{"compound": "Cs2KAlP2", "space_group": "Ibam, orthorhombic", "method": "r²SCAN+rVV10", "average volume per atom [Å³ per atom]": 31}
{"compound": "Hg3Ga2Te5Br2", "space_group": "Amm2", "method": "vdW-DF-cx", "average volume per atom [Å³ per atom]": 32}
{"compound": "SrGaGeH", "space_group": "P3m1, trigonal", "method": "DFT-PBE", "average volume per atom [Å³ per atom]": 20}
{"compound": "Li2BaSn", "space_group": "Pmmn, orthorhombic", "method": "r²SCAN+rVV10", "average volume per atom [Å³ per atom]": 28}
{"compound": "Lu2Pt", "space_group": "I4/mmm", "method": "DFT (r2SCAN)", "average volume per atom [Å³ per atom]": 24}
{"compound": "Sr4AlGe3", "space_group": "Pmm2, orthorhombic", "method": "DFT (r2SCAN)", "average volume per atom [Å³ per atom]": 30}
{"compound": "ICl", "space_group": "P21/c, monoclinic", "method": "r²SCAN+D4", "average volume per atom [Å³ per atom]": 35, "expt.": "volume 35.72 Å³/atom (diffraction)"}
{"compound": "ThMn2SiC", "space_group": "Cmcm, orthorhombic", "method": "DFT (r2SCAN)", "average volume per atom [Å³ per atom]": 16}
{"compound": "Y3NiGa5", "space_group": "P-62m, hexagonal", "method": "DFT (r2SCAN)", "average volume per atom [Å³ per atom]": 19}
{"compound": "RbKS", "space_group": "Pnma, orthorhombic", "method": "r²SCAN+rVV10", "average volume per atom [Å³ per atom]": 32}
{"compound": "BaCu2O2", "space_group": "Fmmm, orthorhombic", "method": "hybrid DFT (HSE06)", "average volume per atom [Å³ per atom]": 15, "expt.": "BaCu2O2 (I41/amd): volume 16.48 Å³/atom (diffraction)"}
{"compound": "TiPd2", "space_group": "I4/mmm, tetragonal", "method": "DFT-PBEsol", "average volume per atom [Å³ per atom]": 15}
{"compound": "CaCu2", "space_group": "P6/mmm, hexagonal", "method": "DFT (r2SCAN)", "average volume per atom [Å³ per atom]": 19}
{"compound": "Rb2SnO3", "space_group": "Cmcm", "method": "r²SCAN+rVV10", "average volume per atom [Å³ per atom]": 19}
{"compound": "AcTc2Si2", "space_group": "I4/mmm, tetragonal", "method": "DFT-PBE", "average volume per atom [Å³ per atom]": 20}
{"compound": "pyrochlore In2Ge2O7", "method": "DFT (r2SCAN)", "average volume per atom [Å³ per atom]": 10, "expt.": "In2Ge2O7 (C2/m): volume 12.54 Å³/atom (diffraction)"}
{"compound": "KF7", "space_group": "I-43m, cubic", "method": "DFT (r2SCAN)", "average volume per atom [Å³ per atom]": 16}
{"compound": "La4B2N5", "space_group": "C2/m, monoclinic", "method": "r²SCAN+rVV10", "average volume per atom [Å³ per atom]": 15}
{"compound": "PdSb5", "space_group": "P-3m1, trigonal", "method": "DFT (LDA)", "average volume per atom [Å³ per atom]": 25}
{"compound": "Tl3SI", "space_group": "P4mm", "method": "DFT (r2SCAN)", "average volume per atom [Å³ per atom]": 37}
{"compound": "Li2CoRhO4", "space_group": "Pm, monoclinic", "system": "spin-paired calculation", "method": "r²SCAN+U", "average volume per atom [Å³ per atom]": 9}
{"compound": "HfO", "space_group": "P-62m, hexagonal", "method": "DFT (r2SCAN)", "average volume per atom [Å³ per atom]": 12}
{"compound": "cubic BaZrO3", "method": "DFT (r2SCAN)", "average volume per atom [Å³ per atom]": 15, "expt.": "volume 14.73 Å³/atom (diffraction)"}
{"compound": "CsPt2Bi2", "space_group": "I4/mmm", "method": "r²SCAN+rVV10", "average volume per atom [Å³ per atom]": 30}